Simulation summary

PBE predicts that rhombohedral K3Au3Sb2 [R-3m] (+0.75% uniaxial strain along [0001]) has a lowest optical phonon at the zone centre (negative if imaginary) of 27.76 cm⁻¹.
HSE06 predicts that monoclinic NaLiLa2Sn4O12 [Pm] has a calculated smallest direct gap of 3.853 eV.
r2SCAN+SOC gives cubic TcO3 [Pm-3m] (remark: doubtful) a density of states within about 0.2 eV of the Fermi level of 0.242 states/eV per atom.
PBEsol gives Ti3Ta3Al2C4 [P-3m1] a density of states within about 0.4 eV of the Fermi level of 0.312 states/eV per atom, a shear modulus (Hill average) of 138.9 GPa, a Young's modulus (Hill average) of 337.6 GPa, an elastic constant C11 of 380.9 GPa, an elastic constant C12 of 105.5 GPa and an elastic constant C13 of 119.6 GPa.
B3LYP gives monoclinic ordered Sc0.5Al0.5N [C2/m] (+1.6% biaxial strain in the (010) plane) a calculated smallest direct gap of 3.277 eV.
rev-vdW-DF2 gives rhombohedral ordered Sn2.5Ge0.5C2 [R3m] a density of states within about 0.2 eV of the Fermi level of 0.333 states/eV per atom.
PBE+D3(BJ) predicts that monoclinic P2TeO8 [C2/m] (remark: doubtful) has an energy relative to the Pnnm structure of 22.97 meV/atom.
rev-vdW-DF2 gives rhombohedral Mn2P2S3Se3 [R3] (+1% biaxial strain in the (0001) plane) a largest spin moment on one atom of 4.158 μB, an energy relative to the unstrained cell of 1.512 meV/atom and a mean in-plane stress, positive in tension of 1.191 GPa. In experiments on unstrained MnPS1.5Se1.5 (alloy, layered rhombohedral, MnPSe3 type, R-3), the ordered moment is 4.37 μB (for Mn, 15 K, neutron magnetic PDF).
SevenNet-0 (machine-learned potential) predicts that MoP [P-6m2] (-2% biaxial strain in the (0001) plane) has a volume of 14.3 Å³ per atom. Experimentally, unstrained MoP (P-6m2) has a volume of 14.35 Å³/atom (diffraction).
PBEsol gives tetragonal Pb2TiSnO6 [P4/mmm] (at 12 GPa) a change in volume of -5.778 %.
PBEsol predicts that rhombohedral Li4Fe3CoO8 [R-3m] (-1% uniaxial strain along [0001]) has a spin polarisation near the Fermi level of 0.31 % and a largest spin moment on one atom of 3.574 μB.
revTPSS predicts that ZrMoSi4 [P2] (+0.8% uniaxial strain along [001]) has a calculated band gap of 0.00 eV.
PBE gives CuPt-ordered GaSb0.5As0.5 [R3m] a density of 5.183 g/cm³, a mean distance to the nearest neighbour of 2.544 Å, a lattice constant a of 4.238 Å, a lattice constant c of 20.77 Å and a mean distance from the Sb site to its 4 nearest neighbours of 2.647 Å.
HSE03 predicts that trigonal InGaAlP3 [P3m1] has a calculated band gap of 1.81 eV.
PBE gives rhombohedral ZnFe2HfO6 [R3] (+2.25% shear strain between [0001] and [11-20]) an energy relative to the unstrained cell of 0.715 meV/atom and a shear stress of 0.917 GPa.
HSE06@PBE predicts that PbSi7C8 [P3m1] has a calculated band gap of 1.04 eV.
PBE gives orthorhombic ZrSi2O6 [C222] (+1.5% shear strain between [001] and [100]) (remark: doubtful) a hole mass (harmonic mean over directions) of 2.012 m_e.
PBEsol predicts that monoclinic LuGaAl2O6 [Cm] has a mean electron effective mass of 0.34 electron masses.
GFN1-xTB (tight binding) gives rock-salt AgCl [Fm-3m] (-1.5% biaxial strain in the (110) plane) a volume of 21.5 Å³ per atom. Experimentally, unstrained AgCl (Fm-3m) has a volume of 21.33 Å³/atom (diffraction).
PBE predicts that BaPbPI [Pmm2] (on the lattice of BaPbAsI) (remark: doubtful: the gap is so narrow that the bands may be crossed or inverted) has a calculated band gap of 0.03 eV.
PBEsol gives chalcopyrite MgSiP2 (+1.6% uniaxial strain along [001]) a mean electron effective mass of 0.34 electron masses.
LDA predicts that GeSi4C4Sn [Imm2] (+2% biaxial strain in the (001) plane) has a density of states within about 0.2 eV of the Fermi level of 0.093 states/eV per atom and a mean in-plane stress, positive in tension of 5.667 GPa.
PBE gives orthorhombic WMoIrPt [Pmm2] (-2% uniaxial strain along [001]) a volume of 15.1 Å³ per atom.
AM05 predicts that rhombohedral NbMo [R-3m] (remark: doubtful: it includes the strain energy of another functional's geometry) has an energy relative to the P2/m structure of 351.0 meV/atom.
PBE+D3(BJ) predicts that hexagonal WSeS [P-6m2] has a lattice constant a of 3.215 Å, a lattice constant c of 24.94 Å, a density of 8.771 g/cm³, a mean distance to the nearest neighbour of 2.462 Å, a shortest distance from S to its first shell of neighbours of 2.413 Å and a longest distance from S to its first shell of neighbours of 2.420 Å.
PBEsol predicts that rhombohedral InGaZnO4 [R3m] (+2% biaxial strain in the (0001) plane, other dimensions held) has a mean distance to the nearest neighbour of 2.007 Å, a shortest distance from O to its first shell of neighbours of 1.952 Å and a longest distance from O to its first shell of neighbours of 2.224 Å.
PBE gives cubic RbSnBr3 [Pm-3m] (+0.5% biaxial strain in the (111) plane) a mean electron effective mass of 0.13 electron masses.
PBEsol predicts that tetragonal NiZn [P4/mmm] (on the lattice of PdZn) has a net magnetic moment of 0.00 μB per atom.
PBE predicts that orthorhombic ordered Zr0.25Ti0.75O2 [C222] (-2.4% uniaxial strain along [001]) has a longest distance from Ti to its first shell of neighbours of 2.094 Å and a mean transverse strain of 1.025 %.
PBEsol predicts that Hf2WTiO8 [Pm] has a volume of 11.6 Å³ per atom.
SevenNet-0 (machine-learned potential) predicts that tetragonal LaPd2Si2 [I4/mmm] has a formation energy of -0.95 eV per atom.
LDA gives hexagonal AlCu [P-6m2] (+2.4% biaxial strain in the (0001) plane, other dimensions held) a calculated band gap of 0.00 eV. Measurements on unstrained AlCu (C2/m) find a band gap of 0 eV (metallic, no gap).